Hf3Zr2Al2Si2 [P21/c] / DFT-r2SCAN / cohesive energy (E_coh): 5.84 eV atom⁻¹ / N(EF): 0.668 per eV per atom
G-phase Zr6Ni16Ge7 / DFT-r2SCAN / bulk modulus B: 190 GPa
Hg2CdTeSe2 [Cmc2_1] / r2SCAN+rVV10 / V/N: 30.7 A^3/atom
Cu2NiSiO5 [C2/m] / r2SCAN+U / bulk modulus B: 132 GPa
TiAuAl2 [P4/mmm] / DFT-r2SCAN / ρ: 7.89 g/cm³ / energy relative to competing phases: -22 meV per atom / cohesive energy (E_coh): 4.36 eV atom⁻¹ / N(EF): 0.44 per eV per atom
BiGaTeO6 [P312] / DFT-HSE06 / calculated lowest direct bandgap: 3.80 eV [expt.: band gap 3.49 eV (298 K, UV-vis diffuse reflectance)]
zinc blende GeSi / derived from a search for surface states (r2SCAN) (remark: may differ on a face or cut of like energy) / fraction of the bulk semilocal band gap retained at the surface: 18 %
Mn2Ni [Pnma] / DFT-r2SCAN / E_surf for the lowest-energy termination of the most easily formed face: 1.80 J/m2 / work function ϕ of the energetically favoured termination of the easiest-to-form crystal face: 4.48 eV
TaNi5 (151) [Cmmm], non-spin-polarized / DFT-r2SCAN / work function Φ: 4.73 eV
NdCoSi [P4/nmm] / DFT-r2SCAN / V/N: 19.1 A^3/atom
LiAg7Cd4Si4S16 [P1] / r2SCANh / ρ: 4.32 g/cm³ / energy relative to competing phases: 0 meV per atom
CdZnS2 [P-4m2] / G0W0 with spin-orbit coupling / calculated energy band gap: 2.88 eV